Hf6ZnBi2 [P-62m] was studied in HSE, where its volume equals 22.0 Å³ per atom.

Within r²SCAN+D3(BJ), Ag3RhLa4 [Pmm2] (-1.5% biaxial strain in the (100) plane) is found to have a volume of 26.7 Å³ per atom.

Within GGA-PBEsol, NiPt2Co3Pd2 [I-4m2] (-1.5% biaxial strain in the (100) plane) is found to have a volume of 12.6 Å³ per atom.

Bi3O4Br [P4/mmm] was studied in GGA-PBEsol, where its volume equals 17.8 Å³ per atom. In the lab, Bi3O4Br (Pnna) shows a volume of 19.23 Å³/atom (diffraction).